Computed values

S2 Zr1, selenium on the sulfur site (Se_S) in a sheet, dopant: Se, 3.12% by HSE06 → calculated widest gap near the Fermi level 1.997 eV, calculated gap between filled and empty levels 1.997 eV
ferroelectric LiNbO3 by vdW-DF-cx → calculated widest gap near the Fermi level 3.497 eV, calculated gap between filled and empty levels 3.497 eV; vs experimental value: band gap = 4.0 eV (approximate)
Ga6AlAs7 [I-4m2], S substituting for As (site 4 of 4), 1 in 14 by HSE06 → calculated widest gap near the Fermi level 1.107 eV, calculated gap between filled and empty levels 0.000 eV
ordered Mg0.5Cd0.5S0.5Se0.5 [P3m1, no. 156] by HSE06 → calculated widest gap near the Fermi level 2.224 eV, calculated gap between filled and empty levels 2.224 eV
Ag1 Nb1 O7 Se2 [Cmcm, no. 63] by r2SCAN+rVV10 → calculated widest gap near the Fermi level 1.808 eV, calculated gap between filled and empty levels 1.808 eV; vs experimental value: band gap = 3.12 eV (powder, 295 K, diffuse reflectance)
Ga2 Mn1 O8 W1 [Cmmm, no. 65] by N12 → calculated widest gap near the Fermi level 0.564 eV, calculated gap between filled and empty levels 0.564 eV
ordered Sn0.3Ge0.1Si0.6 [Cm, no. 8], lead on the tin site (Pb_Sn) (site 1 of 3), 1 of 9 replaced by evGW@r2SCAN → calculated widest gap near the Fermi level 0.488 eV, calculated gap between filled and empty levels 0.488 eV
antiperovskite Ca3SnO [Pm-3m, no. 221] by HSE06 → calculated widest gap near the Fermi level 0.375 eV, calculated gap between filled and empty levels 0.375 eV
Ba2 H2 Se1 [P-3m1, no. 164] by mTASK → calculated widest gap near the Fermi level 5.005 eV, calculated gap between filled and empty levels 5.005 eV
Bi3 Se1 Te2 [P-3m1, no. 164], neutral tellurium monovacancy (V_Te) (site 2 of 2), supercell of 36 atoms by B1WC (remark: doubtful) → calculated widest gap near the Fermi level 0.421 eV, calculated gap between filled and empty levels 0.421 eV
Al1 H6 I1 O4 [C2/c, no. 15], mercury on the aluminum site (Hg_Al), 1 of 4 replaced by HSE06 → calculated widest gap near the Fermi level 4.101 eV, calculated gap between filled and empty levels 0.553 eV, net spin moment of the cell 1 μB, largest spin moment on one atom 0.259 μB
β-FeSi2, beryllium on the silicon site (Be_Si) (site 1 of 2), dopant: Be, 3.12% by HSE06 (remark: doubtful: the moment doesn't fit the electron count, so bands are partly filled on this k-mesh) → calculated widest gap near the Fermi level 0.976 eV, calculated gap between filled and empty levels 0.000 eV, net spin moment of the cell 1.252 μB, largest spin moment on one atom 1.759 μB; vs experimental value: undoped FeSi2 (β, Cmce): band gap = 0.87 eV (pseudo-direct, approximate)
Fe1 La2 Na1 O6 [R-3, no. 148] by HSE06 → calculated widest gap near the Fermi level 2.829 eV, calculated gap between filled and empty levels 2.829 eV, largest spin moment on one atom 2.749 μB
RbLuO2 [P63/mmc], neutral Lu vacancy, 32-atom cell by HSE06 → calculated widest gap near the Fermi level 3.534 eV, calculated gap between filled and empty levels 0.000 eV, net spin moment of the cell 3 μB, largest spin moment on one atom 0.441 μB
double perovskite Cs2NaSbCl6 [Fm-3m] by DD-r2SCANH → calculated widest gap near the Fermi level 5.504 eV, calculated gap between filled and empty levels 5.504 eV
ordered Sc0.125In0.75Al0.125N [C2/m, no. 12], neutral nitrogen monovacancy (V_N) (site 3 of 4), supercell of 32 atoms by r²SCAN → calculated widest gap near the Fermi level 0.870 eV, calculated gap between filled and empty levels 0.000 eV
half-Heusler YPdBi by HSE06 → calculated widest gap near the Fermi level 0.334 eV, calculated gap between filled and empty levels 0.334 eV; vs experimental value: band gap = 0.1 eV (4.6 K, scanning tunnelling spectroscopy)
rubidium calcium trifluoride (RbCaF₃) [No. 127], K incorporated on the Rb sublattice, 1-in-6 replacement by HLE16 → calculated widest gap near the Fermi level 9.555 eV, calculated gap between filled and empty levels 9.555 eV; vs experimental value: undoped RbCaF3 (Pm-3m): band gap = 10.9 eV
double perovskite Ba2YSbO6, molybdenum on the antimony site (Mo_Sb), 1 of 4 replaced by HSE06 → calculated widest gap near the Fermi level 2.251 eV, calculated gap between filled and empty levels 1.599 eV, net spin moment of the cell 1 μB, largest spin moment on one atom 0.811 μB
Br1 Cl1 Rb1 Tl1 [P4/mmm, no. 123], neutral bromine self-interstitial (Br_i), supercell of 32 atoms by HSE06 → calculated widest gap near the Fermi level 3.025 eV, calculated gap between filled and empty levels 0.000 eV
I3 Sc2 [C2/m, no. 12], neutral iodine monovacancy (V_I) (site 1 of 3), supercell of 30 atoms by HISS → calculated widest gap near the Fermi level 0.899 eV, calculated gap between filled and empty levels 0.899 eV, net spin moment of the cell 1 μB, largest spin moment on one atom 0.243 μB
Gd2SCl4 [C2/c], neutral S-on-Cl antisite (next to 2 Gd), 28-atom cell by PBEsol → calculated widest gap near the Fermi level 1.180 eV, calculated gap between filled and empty levels 0.323 eV
Fe3Al2Si3 [P-1] by TPSS → calculated widest gap near the Fermi level 0.309 eV, calculated gap between filled and empty levels 0.309 eV; vs experimental value: band gap = 0.18 eV (polycrystal, Arrhenius plot of resistivity)
CdHg2SeO6 [P-1], Cl substituting for O (site 1 of 6), 1 in 24 by HSE12s → calculated widest gap near the Fermi level 1.792 eV, calculated gap between filled and empty levels 1.792 eV, net spin moment of the cell 1 μB, largest spin moment on one atom 0.212 μB